AlMg (space group #166), -2% strain applied along the [11̄00] axis by DFT-PBEsol => DOS within ~0.2 eV of E_F 0.424 states/eV per atom, mean magnitude of the group velocity on the Fermi surface 11.44 10⁵ m/s, elastic strain energy 1.765 meV atom⁻¹, longitudinal stress in uniaxial tension (+) or compression (−) -1.631 GPa
In3Se2S, sheet, +1.5% biaxial strain in its plane by optB86b-vdW (remark: doubtful) => E_vac − E_VBM 6.17 eV
Zr₃Si₃N₈ (space group #146), uniaxially strained by +1.6% along [0001], zero transverse strain by HSE06@PBE => calculated lowest direct band-gap energy E_dir 3.763 eV
GaBaGeH (space group #156), biaxially strained by +4.5% in the (112̄0) plane by PET-OMat-S (machine-learned potential) => V/N 23.3 Å³/atom
hexagonal LiI by HSE06@PBE => calculated lowest direct band-gap energy E_dir 5.248 eV [expt.: LiI (P63mc): optical gap = 6.12 eV (film, exciton spectrum)]
GaFe₅C₂ (space group #140) by DFT-PBE => largest on-site spin moment 1.970 Bohr magnetons
MoGe (space group #198) by DFT-PBEsol => DOS within ~0.2 eV of E_F 0.725 states/eV per atom
WNb₂Ta₂C₅ (space group #166), biaxially strained by -2% in the (0001) plane by DFT-PBEsol (remark: doubtful: the k-mesh, or the interpolation on it, may be too coarse) => DOS within ~0.2 eV of E_F 0.345 states/eV per atom
YRbS₂ (space group #166), +2% (112̄0) biaxial strain, out-of-plane dimension fixed by PET-OMAD-S (machine-learned potential) => lowest ω_opt(Γ) (< 0 if imaginary) 66.44 1/cm
YSi₂NbO₈ (space group #119) by MACE-MPA-0 (machine-learned potential) => lowest ω_opt(Γ) (< 0 if imaginary) 127.4 1/cm
GaBeCo₂ (space group #225) by DFT-PBEsol => V/N 10.1 Å³/atom
ordered Sc₀.₇₅In₀.₂₅N (space group #12) by DFT (r2SCAN) => crystallographic density D_x 5.388 g/cm^3, mean NN distance 2.241 angstrom, a-axis lattice constant 10.64 angstrom, b lattice parameter 3.226 angstrom, c-axis lattice parameter 5.570 angstrom, β (conventional cell) 99.77 °
PdCoRu₂Si₈ (space group #160) by vdW-DF-C09 => calculated E_g 0.00 eV
Fe₂PbLiF₉ (space group #15) by PBE+U => largest on-site spin moment 4.420 Bohr magnetons
Ta₂O₅ (space group #12) by rev-vdW-DF2 => calculated E_g 3.22 eV [expt.: Ta2O5 (phase not stated): band gap = 4.0 eV (n-type)]
thorium brannerite (Ti₂ThO₆), uniaxially strained by +3% along [001], zero transverse strain by DFT (r2SCAN) (remark: doubtful) => electron band mass 1.98 m_e